Simulation summary

We ran DFT (PBEsol) on LuScGa2O6 in P-3m1 and found that its volume is 11.3 Å³/atom. When cubic ZrO2 in Fm-3m (at 5 GPa) is calculated with DFT (PBE), the m_e* is 0.80 m_0. We ran DFT (PBE) on Hf3TiO8 in P-4m2 and found that its theoretical E_gap is 2.31 eV. We ran DFT (PBE) on a sheet of Ta2PdS6 and found that its work function is 5.60 eV. We ran HSE06@PBE on AlB3N4 in Pmm2 (at 1 GPa) and found that its theoretical E_gap is 3.78 eV. In the lab, unstrained RuBr3 (P63/mcm) shows a volume of 26.69 Å³/atom (293 K, diffraction). When ruthenium(III) bromide in P63/mcm (+1.2% biaxial strain in the (0001) plane) is calculated with r2SCAN+D3(BJ), the volume is 26.8 Å³/atom. When Ag2ClBr in R-3m (+1.5% biaxial strain in the (0001) plane) is calculated with PBE0@PBE, the theoretical minimum vertical band gap is 2.831 eV. When Ge2Ti2Te5 in P-3m1 (+1.5% biaxial strain in the (11-20) plane, other dimensions held) is calculated with rev-vdW-DF2, the mean density of states in a window of roughly ±0.2 eV centred on E_F is 0.731 states/eV per atom, the E_strain is 3.107 meV per atom and the mean in-plane normal stress in the tension-positive convention is 1.231 GPa. We ran PET-OMAD-S (machine-learned potential) on PdAuSn8 in C222 (+1.5% biaxial strain in the (100) plane) and found that its volume is 24.5 Å³/atom. In experiments on LiI (Fm-3m), the band gap is 6.1 eV (NaCl structure). When rock-salt lithium iodide is calculated with DFT (PBE), the theoretical E_gap is 4.25 eV. When Hf2VN3 in P2/m (-1.2% biaxial strain in the (001) plane) is calculated with DFT (PBEsol), the lattice constant a is 5.337 angstrom, the b-axis lattice constant is 3.071 angstrom, the c lattice constant is 7.652 angstrom, the crystal density is 11.92 g cm⁻³, the average distance from each atom to its closest neighbor is 2.136 angstrom and the min. Hf–1NN distance is 2.110 angstrom. When diniobium carbide in P-3m1 (+1% biaxial strain in the (0001) plane, other dimensions held) is calculated with r2SCAN meta-GGA, the mean density of states in a window of roughly ±0.2 eV centred on E_F is 0.340 states/eV per atom, the E_strain is 4.981 meV per atom and the mean in-plane normal stress in the tension-positive convention is 5.535 GPa.